formula; space group; case; method; remark; result; expt.
GeLa3N3O2; #42; -; revTPSS; doubtful: it includes the strain energy of another functional's geometry; E_f -1.84 eV atom⁻¹; -
InO6Sr2V; #225; +2.25% shear, axes [110] and [001]; PW91; doubtful; electron effective mass m* 2.08 m_0; -
rutile GeO2; #136; -; LDA; -; calculated band-gap energy 1.14 eV; band gap = 4.68 eV (rutile)
CaCl5Ti; #15; under uniaxial strain of +1.5% in the [001] direction; PBEsol; -; "largest on-site spin moment 0.762 Bohr magnetons; total energy per atom referenced to zero strain 0.836 meV per atom; uniaxial stress σ (positive in tension) 0.904 GPa"; -
2H-Si; -; -; LDA; -; mean atomic volume 19.6 Å^3/atom; Si (Fd-3m): volume = 20.02 Å³/atom (diffraction)
CdIn2Te4; #40; -; r2SCAN; -; E_f -0.49 eV atom⁻¹; -
As5Ga7PSb; #160; -; GFN1-xTB (tight binding); -; "modulus of rigidity (Hill average) 26.68 GPa; Young's modulus (Voigt–Reuss–Hill average) 69.37 GPa; second-order elastic constant C11 95.86 GPa; second-order elastic constant C12 43.04 GPa; second-order elastic constant C13 32.72 GPa; second-order elastic constant C33 111.2 GPa"; -
Sb2Te3; -; two-dimensional structure; PBE; -; ionisation energy 4.94 eV; -
Ga2In6S3Se5; #156; under uniaxial strain of +1.5% in the [1-100] direction; HSE06@PBE; -; calculated min. direct gap 0.977 eV; -
CuTa; #166; (0001) in-plane biaxial strain of +1.5%; ADP (force field); doubtful: it relaxed to a cell whose proportions differ from the given one's by over 8%; "total energy per atom referenced to zero strain 4.413 meV per atom; mean in-plane stress (negative in compression) 2.903 GPa"; -
InLiO2; #156; with the lattice vectors of LiGaO2; PBEsol; -; calculated band-gap energy 0.48 eV; InLiO2 (I41/amd): optical gap = 4.0 eV (from a Tauc plot, at an unstated temperature, by diffuse reflectance, on a powder)
AlGa2N3; #8; under uniaxial strain of +1.5% in the [100] direction; PBEsol; -; mean atomic volume 11.1 Å^3/atom; -
Mo6Mn6P7; P-6; -; PBE; -; largest on-site spin moment 2.850 Bohr magnetons; -
AlGa4InN6; #156; -; PET-OMAD-S (machine-learned potential); -; "modulus of rigidity (Hill average) 88.94 GPa; Young's modulus (Voigt–Reuss–Hill average) 227.3 GPa; second-order elastic constant C11 296.7 GPa; second-order elastic constant C12 116.3 GPa; second-order elastic constant C13 89.80 GPa; second-order elastic constant C33 349.3 GPa"; -
AsCd2Cl; #160; (0001) in-plane biaxial strain of +2.4%; PBEsol; -; lowest Γ-point phonon frequency excluding acoustic modes (imaginary reported as negative) 23.10 cm⁻¹; -
SiTi; #166; -; PBE; -; "density ρ 4.171 g/cm³; average nearest-neighbor distance 2.704 Å; lattice constant a 2.854 Å; c-axis lattice parameter 12.86 Å; average nearest-neighbor distance at the 12-coordinate Si site 2.779 Å"; SiTi (Pnma): density = 4.21 g/cm³ (X-ray)